Calculated properties

* LiC (space group Immm, #71), Mg_Li center, 1 in 16: DFT (PBEsol) lattice parameter a 3.553 Å, lattice parameter b 4.842 Å, cell parameter along the c axis 5.396 Å, average bond length at the dopant site (7 nearest neighbors) 2.338 Å, change in cell volume per atom -0.344 %
* rutile GeO2 (space group P42/mnm), Sb substituting for Ge, 1 in 8: DFT (PBEsol) lattice parameter a 4.505 Å, cell parameter along the c axis 2.958 Å, change in cell volume per atom 5.490 %
* D023 Al₃Hf (space group I4/mmm, #139): DFT (PBEsol) lattice parameter a 3.973 Å, cell parameter along the c axis 17.07 Å; vs experimental value: a = 3.988, c = 17.157 Å (diffraction)
* IrCoSi₄ (space group P4/mmm, #123): DFT (PBE) lattice parameter a 3.844 Å, cell parameter along the c axis 5.750 Å, D_calc 7.102 g/cm³, average nearest-neighbor distance 2.352 Å, smallest interatomic separation 2.327 Å
* Pb₃SnO₄ (space group I4mm, #107), Sb_Sn center, 1 in 4: rVV10 lattice parameter a 5.689 Å, cell parameter along the c axis 9.846 Å, average bond length at the dopant site (4 nearest neighbors) 2.118 Å, change in cell volume per atom -1.682 %
* SnHfS₂Se₂ (space group P2/m, #10): PBE+D3(BJ) lattice parameter a 5.913 Å, lattice parameter b 3.702 Å, cell parameter along the c axis 6.466 Å, D_calc 6.095 g/cm³, average nearest-neighbor distance 2.602 Å, β (conventional cell) 91.77 deg
* Ag3NbSe4 (space group P-43m): r2SCAN meta-GGA lattice parameter a 6.197 Å
* Si₄C₃Ge (space group Amm2, #38): r2SCAN meta-GGA lattice parameter a 3.198 Å, lattice parameter b 6.667 Å, cell parameter along the c axis 9.454 Å
* Y2ScInN4 (space group R3m): DFT (PBEsol) lattice parameter a 3.350 Å, cell parameter along the c axis 32.21 Å, D_calc 6.263 g/cm³, average nearest-neighbor distance 2.332 Å, smallest interatomic separation 2.261 Å
* Na2TaNbO6 (space group Amm2): DFT (PBE) lattice parameter a 5.729 Å, lattice parameter b 7.164 Å, cell parameter along the c axis 8.344 Å, D_calc 4.033 g/cm³, average nearest-neighbor distance 1.971 Å, avg. distance from Na to its 4 NNs 2.308 Å
* AlLi₅O₄ (space group Pmmn, #59): r2SCAN meta-GGA lattice parameter a 6.266 Å, lattice parameter b 6.366 Å, cell parameter along the c axis 4.585 Å, D_calc 2.282 g/cm³, average nearest-neighbor distance 1.842 Å, smallest interatomic separation 1.760 Å; vs experimental value: a = 6.302, b = 6.42, c = 4.62 Å (diffraction, on the paper's own axes); AlLi5O4 (phase not stated): density 2.22 g/cm³
* dhcp Cu: DFT (PBEsol) lattice parameter a 2.517 Å, cell parameter along the c axis 8.278 Å
* MoTiS₂Te₂ (space group P6̄m2, #187), Bi_Mo center, 25% Bi: rev-vdW-DF2 lattice parameter a 3.499 Å, cell parameter along the c axis 13.02 Å, average bond length at the dopant site (6 nearest neighbors) 2.723 Å, change in cell volume per atom 7.129 %
* MoTiCN (space group P3m1, #156), vanadium dopant on a Mo site, 1 in 9: r2SCAN meta-GGA lattice parameter a 2.966 Å, cell parameter along the c axis 5.394 Å, average bond length at the dopant site (6 nearest neighbors) 2.164 Å, change in cell volume per atom -0.322 %
* GeSi₅C₆ (space group P3m1, #156), N_C center (site 5 of 6), 1 in 24: DFT (PBEsol) lattice parameter a 3.101 Å, cell parameter along the c axis 15.21 Å, average bond length at the dopant site (4 nearest neighbors) 1.924 Å, change in cell volume per atom -0.404 %
* Al₄GaSc₃N₈ (space group R3̄m, #166): DFT (PBE) lattice parameter a 6.049 Å, cell parameter along the c axis 14.83 Å